Q: What does PET-MAD-S 1.6 (machine-learned potential) give for TlCuTiN2 [P-4m2]?
A: The volume is 16.5 Å³/atom.

Q: What does DFT-PBE give for Ga3P2As [P3m1, No. 156]?
A: The calculated electronic band gap is 0.83 eV.

Task: estimate the rev-vdW-DF2 result for TaNbW2Se8 [Pmm2].
Answer: longest Ta bond length in the first coordination shell 2.592 angstrom

Task: estimate the PBE0 result for InTaS2Se2 [Pm, No. 6] (biaxially strained by +0.5% in the (100) plane).
Answer: calculated electronic band gap 1.31 eV

Task: estimate the rigid-ion Morse (force field) result for ordered Ge0.5Si0.5O2 [Cmmm, No. 65] (+1.6% [100] uniaxial strain).
Answer: E_strain 2.326 meV/atom and uniaxial stress (+ tensile, − compressive) 5.155 GPa

Task: estimate the GW (G₀W₀@PBEsol) result for MoSSe [P-6m2] (-2.4% uniaxial strain along [1-100]).
Answer: calculated E_g^dir 1.508 eV

Task: estimate the DFT-PBE result for Hf4ZrCN4 [R3m, No. 160] (remark: doubtful: it includes the strain energy of another functional's geometry).
Answer: heat of formation -1.59 eV per atom

Task: estimate the DFT-r2SCAN result for Ru2Rh [Cmcm, No. 63].
Answer: volume 13.6 Å³/atom

Task: estimate the PET-OMAD-S (machine-learned potential) result for ordered Ta0.25Nb0.75P [C2, No. 5] (uniaxially strained by +2% along [100], zero transverse strain).
Answer: E_strain 7.369 meV/atom and uniaxial stress (+ tensile, − compressive) 7.434 GPa

Task: estimate the DFT-PBEsol result for ordered InP0.6Sb0.4 [Cm, No. 8] (biaxially strained by +2.4% in the (001) plane).
Answer: E_strain 8.715 meV/atom and average in-plane stress (tensile positive) 1.987 GPa

Task: estimate the optB88-vdW result for WC [R3m].
Answer: volume 10.7 Å³/atom
As measured, WC (P-6m2) has a volume of 10.38 Å³/atom (diffraction).

Q: What does optB88-vdW give for Ti2NbTa2C5 [R3m] (at 4.5 GPa)?
A: The calculated electronic band gap is 0.00 eV.